Calculated properties

- CaPbB2O6 (R-3): DFT (r2SCAN) atomic volume 12 Å^3/atom
- V2MnBiTe2 (P-3m1): r2SCAN+rVV10 atomic volume 23 Å^3/atom
- WTiC2 (P63/mmc): DFT (r2SCAN) atomic volume 10 Å^3/atom
- VInO3 (P-1): r2SCAN+U atomic volume 11 Å^3/atom
- K2Fe5Ge6O22H3 (P3): r2SCAN+U atomic volume 10 Å^3/atom
- Al2ZnGeSe6 (P-31m): r2SCAN+rVV10 atomic volume 21 Å^3/atom
- YRhGaSb3 (I4/mmm): r2SCAN+rVV10 atomic volume 23 Å^3/atom
- CoMn2GeC (P4/mmm): DFT (r2SCAN) atomic volume 12 Å^3/atom
- Au4VSb3 (Cmmm): r2SCAN+rVV10 atomic volume 21 Å^3/atom
- V2Cu3O8 (R-3m): r2SCAN+U atomic volume 11 Å^3/atom; vs lab value: V2Cu3O8 (P-1): volume 11.98 Å³/atom (diffraction)
- Tc2LaKO6 (R32): DFT (r2SCAN) atomic volume 12 Å^3/atom
- IrTe2 (P-3m1): r2SCAN+rVV10 atomic volume 24 Å^3/atom; vs lab value: IrTe2 (C2): volume 23.77 Å³/atom (100 K, diffraction)
- Ti2SrH6 (P63/mmc): DFT (r2SCAN) atomic volume 10 Å^3/atom
- InTiF4 (Pnma): r2SCAN+U atomic volume 16 Å^3/atom
- Cu2Nb (P6/mmm): DFT (r2SCAN) atomic volume 14 Å^3/atom
- Mn3Ge2Sb8 (R-3): DFT (r2SCAN) atomic volume 26 Å^3/atom
- Au2PtCs4 (I-42d): DFT (r2SCAN) atomic volume 42 Å^3/atom
- Hf7Ba2O16 (R-3): DFT (r2SCAN) atomic volume 13 Å^3/atom
- GaSi (P-1): DFT (r2SCAN) atomic volume 20 Å^3/atom
- InTbSb2 (P63/mmc): r2SCAN+rVV10 atomic volume 30 Å^3/atom
- FeYSr3N4 (P-1): DFT (r2SCAN) atomic volume 17 Å^3/atom
- Ga3Zn2Ge5 (C2): DFT (r2SCAN) atomic volume 21 Å^3/atom
- ZnAg2Sb (P2/m): r2SCAN+rVV10 atomic volume 19 Å^3/atom
- ZrRhAlO5 (P21/c): DFT (r2SCAN) atomic volume 10 Å^3/atom